Calculated properties

As measured, unstrained SiO2 (P3221) has a volume of 12.54 Å³/atom (diffraction). At the PBEsol level, orthorhombic SiO2 (space group No. 46) (-2% uniaxial strain along [100]) shows a volume per atom of 18.2 Å3/atom.

According to r²SCAN, monoclinic K2MnNiF8 (space group No. 14) has a magnetization M of 0.42 μB per atom.

According to GFN1-xTB (tight binding), monoclinic TiMoS4 (space group No. 6) has a softest optical mode frequency at q = 0 (negative if unstable) of 117.1 cm⁻¹.

When unstrained ZnGeAs2 (chalcopyrite, I-42d) is measured, the band gap is 1.15 eV (at Γ). At the PBE+D3(BJ) level, chalcopyrite ZnGeAs2 (-1% biaxial strain in the (110) plane) (remark: doubtful: the gap is so narrow that the bands may be crossed or inverted) shows a computed direct band gap of 0.102 eV.